First-principles data

Formula & Space group & System & Theory & Remark & Result & experimental value \\
\hline
niobium ruthenium silicide (NbRu3Si2) & P4/mmm & Ru-site Ni (13-fold site), 1 in 12 & r²SCAN & - & unit-cell parameter a 2.882 Å; lattice parameter c 9.650 Å; avg. dopant–NN distance (13 neighbors) 2.721 Å; per-atom volume change ΔV/V0 -0.625 % & - \\
Zr-Ag-Al compound ZrAgAl & I4mm & (110) facet, 10.7 Å film & r2SCAN+SOC & - & workfunction 3.99 eV & - \\
Ti2RhPtGa2 & P-6m2 & Nb substituting for Ti, 25% Nb & WC & - & density of states within about 0.4 eV of the Fermi energy 0.588 states/eV per atom & - \\
palladium silver fluoride (PdAgF4) & P21/c & - & r²SCAN & - & volume 14.4 A^3/atom & - \\
La2AsSe & R-3m & neutral As vacancy, 28-atom cell, from the pure elements & MACE-MPA-0 (machine-learned potential) & - & defect formation energy 4.02 eV & - \\
ZrSe2Br2 & C2/m & Br-site Te, 1 in 12 & optB86b-vdW & - & computed ε(lowest unoccupied) − ε(highest occupied) 0.285 eV & - \\
MgTlO6I & P312 & - & SevenNet-0 (machine-learned potential) & - & volume 12.6 A^3/atom & - \\
Mg-Rh-Pd compound Mg6Rh2Pd & P-3m1 & (10-10) facet, 7.8 Å film & LDA & - & workfunction 4.00 eV & - \\
SnSSe & C2/c & sheet, 2 layers & LDA & - & CBM depth below vacuum 5.50 eV & - \\
PbGe2Si5 & Fmm2 & - & HSE06 & - & mass per unit volume 4.518 g/cc; mean nearest-neighbour distance 2.402 Å; mean bond length at the Pb site for 4-fold coordination 2.613 Å & - \\
Gd2Sn2O7 & Fd-3m & - & rev-vdW-DF2+U+SOC & doubtful & largest atomic spin magnetic moment 6.801 μB; max. abs. orbital moment on a single atom 0.009 μB & ordered moment = 6 μB (pyrochlore, for Gd, 0.1 K, powder neutron diffraction) \\
radium thallium tantalum oxide (Ra2TlTaO6) & Fm-3m & - & r2SCAN+D3(BJ) & - & electron effective mass 0.34 mₑ & - \\
rubidium lanthanum selenide (RbLaSe2) & R-3m & - & r²SCAN & - & volume 34.3 A^3/atom & volume = 33.60 Å³/atom (153 K, diffraction) \\
isoferroplatinum (FePt3) & - & - & r²SCAN & - & net magnetic moment μ 1.19 μ_B/atom & FePt3 (disordered fcc, Fm-3m): saturation moment per atom = 1 μB (disordered by cold working, low temperature) \\
Mn-Ir compound MnIr3 & Pm-3m & (111) facet, 4.4 Å film & r²SCAN & - & workfunction 4.87 eV & - \\
tantalum ruthenium silicide (TaRuSi) & Pnma & (010) facet, 7.7 Å film & r²SCAN & - & surface formation energy 3.03 J m-2 & - \\